Calculated properties

When hexagonal SiC [P6̄m2] ((0001) biaxial strain, ε = -1%) is calculated with GFN1-xTB (tight binding) (remark: doubtful: it relaxed to a cell whose proportions differ from the given one's by over 8%), the V/N is 16 Å³ per atom. Measurements on unstrained SiC (24-layer polytype, R3m) find a volume of 10.37 Å³/atom (diffraction).
When tetragonal CsHF₂ is calculated with PET-OMAD-S (machine-learned potential), the V/N is 18 Å³ per atom.
We ran EAM (force field) on D022 TiAl₃ [I4/mmm] (uniaxial strain ε = +1.6% along [001]) (remark: doubtful: it relaxed to a cell whose proportions differ from the given one's by over 8%) and found that its V/N is 17 Å³ per atom.
When cubic MgO [Fm3̄m] ((111) biaxial strain, ε = -2.4%) is calculated with SevenNet-0+D3(BJ) (machine-learned potential), the V/N is 9 Å³ per atom. Experimentally, unstrained MgO (Fm-3m) has a volume of 9.35 Å³/atom (300 K, diffraction).
We ran PBEsol on rhombohedral Ca₂NH [R3̄m] and found that its V/N is 16 Å³ per atom. In experiments on Ca2NH (Fd-3m), the volume is 16.28 Å³/atom (293 K, diffraction).
When tetragonal Cd₂STe [P4̄m2] is calculated with SCAN, the V/N is 30 Å³ per atom.
When monoclinic LaNbSe₄ [C2/c] is calculated with r²SCAN, the V/N is 27 Å³ per atom.
We ran PET-OMAD-S (machine-learned potential) on Co4HfZrSi4 [Cmmm] and found that its V/N is 13 Å³ per atom.
When TiAl3-type NbGa₃ is calculated with PBE+rVV10L, the V/N is 16 Å³ per atom. Experimentally, it has a volume of 15.69 Å³/atom (diffraction).
We ran r²SCAN+rVV10 on cubic KTaS₃ [Pm3̄m] and found that its V/N is 23 Å³ per atom.
When B2 IrAl [Pm-3m] (at 6 GPa) is calculated with r²SCAN, the V/N is 13 Å³ per atom.
We ran PET-OMAD-S (machine-learned potential) on cubic Ti₃AlGe [Pm3̄m] and found that its V/N is 20 Å³ per atom.
We ran PBE on sphalerite-type CdSe and found that its V/N is 30 Å³ per atom. Measurements on CdSe (P63mc) find a volume of 28.05 Å³/atom (diffraction).
When A15 Mo₃Si [Pm3̄n] is calculated with PBEsol, the V/N is 14 Å³ per atom. Experiment gives Mo3Si (Pm-3n) a volume of 14.58 Å³/atom (diffraction).
We ran revPBE+D3(BJ) on cubic Zn₄Se₃O [P4̄3m] and found that its V/N is 19 Å³ per atom.
We ran PBEsol on rhombohedral HfTiC [R3m] and found that its V/N is 14 Å³ per atom.
When Nb2AlC MAX phase [P63/mmc] (+1.2% uniaxial strain along [0001]) is calculated with PBE, the V/N is 15 Å³ per atom.
When cubic Al₄SbP₃ [P4̄3m] is calculated with PBE+D3(BJ), the V/N is 22 Å³ per atom.
When B20 RuSi is calculated with PET-MAD-S 1.6 (machine-learned potential), the V/N is 13 Å³ per atom.
When tetragonal LuNi₂Ge₂ [I4/mmm] is calculated with r²SCAN, the V/N is 15 Å³ per atom.
We ran PBE+rVV10L on orthorhombic BN [Fmm2] and found that its V/N is 9 Å³ per atom. Measurements on BN (F-43m) find a volume of 5.91 Å³/atom (diffraction).
When tetragonal GeSnC₂ [P4̄m2] is calculated with PET-MAD-S 1.6+D3(BJ) (machine-learned potential), the V/N is 14 Å³ per atom.
When cubic CdO [Fm3̄m] is calculated with TPSS, the V/N is 13 Å³ per atom. In the lab, it shows a volume of 12.94 Å³/atom (diffraction).
When α-MoB2 [P6/mmm] is calculated with r²SCAN+SOC, the V/N is 9 Å³ per atom. Experimentally, it has a volume of 8.36 Å³/atom (diffraction).
When LiIrGa2 [Fm-3m] (at 9 GPa) is calculated with PBEsol, the V/N is 13 Å³ per atom. Experimentally, LiIrGa2 (Fm-3m) at ambient pressure has a volume of 13.53 Å³/atom (diffraction).
When rhombohedral KYS₂ [R3̄m] (at 6 GPa) is calculated with PET-OMat-S+D3(BJ) (machine-learned potential), the V/N is 23 Å³ per atom. In the lab, KYS2 (R-3m) at ambient pressure shows a volume of 25.54 Å³/atom (293 K, diffraction).
We ran r²SCAN on rhombohedral KO₃Br [R3m] and found that its V/N is 17 Å³ per atom. Measurements on KO3Br (R3m) find a volume of 16.95 Å³/atom (diffraction).
We ran PBEsol on CaCd2As2 [P-3m1] and found that its V/N is 24 Å³ per atom. When it is measured, the volume is 23.99 Å³/atom (diffraction).
We ran PBEsol on trigonal Al₂PAs [P3m1] and found that its V/N is 22 Å³ per atom.
When alpha-Zr [P6₃/mmc] (uniaxial strain ε = +2.4% along [112̄0]) is calculated with PET-OMat-S (machine-learned potential), the V/N is 24 Å³ per atom. Measurements on unstrained Zr (P63/mmc) find a volume of 23.28 Å³/atom (diffraction).
We ran EAM (force field) on CoCu2Al [P4/mmm] (remark: doubtful: it relaxed to a cell whose proportions differ from the given one's by over 8%) and found that its V/N is 13 Å³ per atom.
We ran PET-MAD-S 1.6 (machine-learned potential) on vacancy-ordered double perovskite Cs₂HfI₆ and found that its V/N is 45 Å³ per atom. In experiments on it, the volume is 43.46 Å³/atom (diffraction).